HSE06 predicts that Ni2PbO4 (#227) has a softest optical mode frequency at q = 0 (negative if unstable) of 107.7 cm^-1.

r2SCAN gives ordered HgGe0.5Si0.5As2 (#82) an E_f of -0.03 eV/atom.

rigid-ion Morse (force field) gives Zn2GeO4 (zinc germanate) (#74) (remark: without LO-TO splitting) a highest phonon wavenumber at q = 0 (without LO–TO splitting) of 866 cm^-1. Experimentally, Zn2GeO4 (R-3) has a highest zone-centre phonon of 802 cm⁻¹ (micro-Raman).

HSE06 gives MgCd4Hg3Se8 (P3m1) (on the lattice of MgCd4Hg3S8) a theoretical lowest direct bandgap of 0.997 eV.

r²SCAN+SOC predicts that In3P2 (P-3m1) (remark: doubtful) has a density of states N(E) averaged over approximately EF ± 0.2 eV of 0.336 states/eV per atom.

r²SCAN+SOC predicts that Zr2N (#164) has a density of states N(E) averaged over approximately EF ± 0.2 eV of 0.901 states/eV per atom and an average electron speed at the Fermi level of 2.677 10⁵ m/s.

r2SCAN predicts that NaLaO2 (R3m) has a theoretical lowest direct bandgap of 4.622 eV.

HSE06+BSE predicts that CdHfO3 (Cmcm) has a real part of the complex refractive index at 589 nm with excitonic effects of 2.278.